Q: What does LDA give for Ge$_2$SSe [#6] (+3% biaxial strain in the (001) plane)?
A: The computed band-gap energy is 0.8 eV.
Experimentally, unstrained Ge2SSe (alloy, Pnma) has a band gap of 1.38 eV (polarised absorption and photoreflectance).

Q: What does PBE give for Mg$_4$Zn$_3$O$_7$ [#166]?
A: The computed band-gap energy is 1.9 eV.

Q: What does HSE06 give for Hg$_2$O [#224]?
A: The computed band-gap energy is 0.0 eV.

Q: What does optB86b-vdW give for Ta$_2$TiSi$_6$ [#21]?
A: The computed band-gap energy is 0.0 eV.

Task: estimate the GW (G0W0 from PBE) result for 2H delafossite CuAlO$_2$ (+1.2% biaxial strain in the (0001) plane).
Answer: computed band-gap energy 3.1 eV

Task: estimate the HSE06 result for half-Heusler ScNiBi.
Answer: computed band-gap energy 0.3 eV

Task: estimate the PBE result for AlTaO$_4$ [#65] (-1% biaxial strain in the (100) plane).
Answer: computed band-gap energy 1.8 eV

Q: What does HSE06@PBE give for cubic BP?
A: The computed band-gap energy is 2.0 eV.
In the lab, it shows a band gap of 2.0 eV (adamantine, 300 K).

Q: What does revPBE give for fluorite-type SnO$_2$?
A: The computed band-gap energy is 0.3 eV.
Experimentally, SnO2 (P42/mnm) has a band gap of 3.5 eV (approximate).

Q: What does HSE06@PBE give for SnSiO$_4$ [#4] (+3.6% shear strain between [100] and [010])?
A: The computed band-gap energy is 4.2 eV.

Q: What does HSE06@PBE give for Mg2SnGeO6 [R3] (+1.6% uniaxial strain along [1-100])?
A: The computed band-gap energy is 4.8 eV.

Q: What does HSE06@PBE give for WMoS$_4$ [#187] (at 6 GPa)?
A: The computed band-gap energy is 0.9 eV.
Experimentally, WMoS4 (alloy, P63/mmc) at ambient pressure has a band gap of 1.4 eV (photoluminescence at ambient conditions).